Calculated properties

When Cs2Sn2Br3I3 [No. 47] is calculated with DFT (LDA), the compression modulus is 22 GPa.

When SnO2 [No. 154] is calculated with DFT-PBE, the compression modulus is 16 GPa. Measurements on SnO2 (P42/mnm) find a bulk modulus of 203 GPa (polycrystal, ultrasonic).